We ran r2SCAN on tetragonal Al2InNP2 in I-4m2, #119 (-3% uniaxial strain along [001]) and found that its volume is 18 Å³/atom.

When orthorhombic ordered Sn0.5Si0.5O2 in Cmmm, #65 (+1% uniaxial strain along [001]) is calculated with PET-OMat-S (machine-learned potential), the volume is 10 Å³/atom.

We ran MACE-MPA-0 (machine-learned potential) on orthorhombic InZnAgZr in Cmm2, #35 and found that its volume is 19 Å³/atom.

When orthorhombic ordered Sn0.5Ge0.5 in Imm2, #44 is calculated with r2SCAN, the volume is 29 Å³/atom.

We ran PBEsol+D3 on ZnO2 in Pa-3 (-0.5% biaxial strain in the (110) plane) and found that its volume is 9 Å³/atom.

When rhombohedral Ga5N2As3 in R3m, #160 (at 3 GPa) is calculated with r2SCAN, the volume is 17 Å³/atom.

We ran r2SCAN on tetragonal TiHf2C3 in I4/mmm, #139 and found that its volume is 12 Å³/atom.

We ran LDA on trigonal V3Nb2HfN6 in P312, #149 and found that its volume is 10 Å³/atom.

We ran vdW-DF2 on hexagonal GaPtCa in P63/mmc, #194 and found that its volume is 23 Å³/atom. In experiments on GaPtCa (Pnma), the volume is 20.14 Å³/atom (diffraction).

We ran SevenNet-0 (machine-learned potential) on tetragonal PbHfO4 in I-4m2, #119 and found that its volume is 15 Å³/atom.

We ran PET-MAD-S 1.6 (machine-learned potential) on Si in Ia-3 (+1.2% uniaxial strain along [111]) and found that its volume is 18 Å³/atom. In experiments on unstrained Si (Ia-3), the volume is 18.26 Å³/atom (diffraction).

We ran HSE06 on orthorhombic Al4SrBaS4Se4 in C222, #21 (at 4 GPa) and found that its volume is 24 Å³/atom.